The (001) surface plane of TeO₂ (tellurium(IV) oxide) in P4₃2₁2 (thickness t = 5.6 Å) was studied in MACE-MPA-0 (machine-learned potential), where its γ_surf equals 0.7 J/m².
Within LDA, a GeSiC(11-20) slab in P3m1 (thickness t = 9.9 Å) (remark: doubtful: it includes the strain energy of another functional's geometry) is found to have a γ_surf of 1.2 J/m².
Within GGA-PBEsol, CsGaS2-mC16 in C2/c is found to have an electron band mass of 0.32 m_0.
HfMoC in Pnma was studied in vdW-DF2, where its electronic density of states near the Fermi level (within about 0.4 eV) equals 0.549 states/eV per atom.
A sheet of WZrS3Se was studied in GGA-PBE (remark: doubtful), where its workfunction equals 5.7 eV.
Br at the S position (Br_S) (site 2 of 2) in Pb₄S₃Se in R-3m (1 in every 12 substituted) was studied in GGA-PBE (remark: doubtful), where its energy of substitution equals 0.1 eV.
a rock-salt tantalum(IV) carbide(110) slab (thickness t = 6.3 Å) was studied in GGA-PBE (remark: doubtful: it includes the strain energy of another functional's geometry), where its γ_surf equals 3.3 J/m². Experimentally, TaC (phase not stated) has a mean surface energy of 1.29 J/m² (1373 K).
Within GGA-PBE, C14 TiFe₂ (remark: doubtful) is found to have an a-axis length of 4.766 Å and a unit-cell edge length c of 7.756 Å. When it is measured, a = 4.76, c = 7.831 Å (MgZn2 type (C14), X-ray diffraction).
tetragonal SrTiO3 in I4/mcm was studied in GGA-PBE, where its theoretical minimum direct energy gap equals 1.999 eV. When it is measured, the band gap is 3.26 eV (perovskite, single crystal, 3 K, optical absorption).
a TiGeO₄(010) slab in Cmmm (thickness t = 6.4 Å) was studied in MACE-MPA-0 (machine-learned potential), where its γ_surf equals 0.6 J/m².
a LaRu₂As₂(100) slab in I4/mmm (thickness t = 6.3 Å) was studied in GGA-PBE (remark: doubtful: it includes the strain energy of another functional's geometry), where its γ_surf equals 1.5 J/m².
Within HSE06@PBE, Cd at the In position (Cd_In) (6-fold site) in InGaS₃ in Cm (x_Cd = 16.7%) is found to have a theoretical widest gap in the density of states around EF of 1.235 eV, a theoretical ε(lowest unoccupied) − ε(highest occupied) of 1.235 eV, a total spin magnetic moment of the cell of 1 μ_B and a largest local magnetic moment (spin contribution) of 0.279 μ_B. When undoped InGaS3 (P61) is measured, the band gap is 2.73 eV (imaging spectroscopic ellipsometry).
Within HSE, C at the N position (C_N) (site 3 of 4) in ScIn₃N₄ in Pm (x_C = 6.25%) (remark: doubtful) is found to have a theoretical widest gap in the density of states around EF of 0.650 eV.
an AuAg₆(11-20) slab in R-3 (thickness t = 11.4 Å) was studied in GGA-PBEsol, where its γ_surf equals 1.2 J/m².
a Sc₂InN₃(10-10) slab in P-3m1 (thickness t = 5.6 Å) was studied in GGA-PBEsol, where its average nearest-neighbor distance equals 2.025 Å, its vertical distance between the film's topmost and bottommost nuclei equals 4.444 Å and its minimum nearest-neighbour distance equals 2.002 Å.
Within r²SCAN+rVV10, a neutral Te-on-Ti antisite in MoTiSe2Te2 in P3m1 (24-atom cell, from the pure elements) (remark: doubtful: it includes the strain energy of another functional's geometry) is found to have a ΔEf of 4.2 eV.
Co₃Ge₂ in P-6m2 was studied in GGA-PBEsol, where its electronic density of states near the Fermi level (within about 0.2 eV) equals 0.948 states/eV per atom, its electron spin polarization in an energy window around EF equals -31.83 % and its largest local magnetic moment (spin contribution) equals 0.797 μ_B.
TaNbN₂ in P-6 was studied in GGA-PBE, where its cell volume per atom equals 12 Å^3/atom.
Within GGA-PBEsol, a neutral Hf vacancy in HfSnO4 in Cmmm (24-atom cell, from the pure elements) is found to have a ΔEf of 17.6 eV.
A neutral vacant N site (Vac_N) (next to 6 W) in TaW₂Mo₂N₅ in P-6m2 (40 atoms per supercell, pure elements as reference) was studied in GGA-PBE, where its ΔEf equals -0.2 eV.
Within GGA-PBEsol, Hg₂As₃I in C2/c is found to have a θD from elastic constants of 169.9 K.
Within GGA-PBEsol, Cl at the C position (Cl_C) (site 3 of 3) in Hf₃ZrC₃N in R3m (1 in every 12 substituted) is found to have an electronic density of states near the Fermi level (within about 0.4 eV) of 0.234 states/eV per atom.
Within GGA-PBE, a neutral Ge vacancy (site 4 of 4) in Ge4SSe2Te in R3m (32-atom cell) is found to have an average displacement of first-nearest-neighbor atoms away from the defect site of 0.103 Å and a maximum host-atom displacement Δr_max of 0.459 Å.
Within GGA-PBE, a (001) thin film of InGaBi₂ (approximately 15 Å thick, with As on the outermost Bi sites) is found to have an average nearest-neighbor distance of 2.932 Å, a thickness t measured between outermost atomic centres of 12.68 Å and a substituent–host NN distance in the slab of 2.767 Å.